First-principles data

With DFT-r2SCAN, we obtain for Cu3Au-type Mn<sub>3</sub>Ge a lattice parameter along the a axis of 3.783 Å, a calculated density of 7.282 g/cm^3, a nearest-neighbor distance averaged over all atoms of 2.675 Å, a d<sub>min</sub>(Mn–first shell) of 2.675 Å and a maximum first-shell Mn–neighbour separation r<sub>max</sub> of 2.675 Å. As measured, Mn3Ge (Pm-3m) has a = 3.802 Å (powder, X-ray Rietveld refinement).
Calculations on Ru<sub>2</sub>IrNi (space group Pmm2) with MACE-MPA-0 (machine-learned potential) yield a lowest ω<sub>opt</sub>(Γ) (< 0 if imaginary) of 110.3 1/cm.
With DFT-r2SCAN, we obtain for CuAgBi (space group P6<sub>3</sub>mc) (remark: without LO-TO splitting) a highest optical phonon frequency at Γ of 166 1/cm.
With DFT-r2SCAN, we obtain for Sr6AsN (space group C2/m) (-3% uniaxial strain along [100], other dimensions held) a nearest-neighbor distance averaged over all atoms of 2.694 Å, a d<sub>min</sub>(N–first shell) of 2.606 Å and a maximum first-shell N–neighbour separation r<sub>max</sub> of 2.679 Å.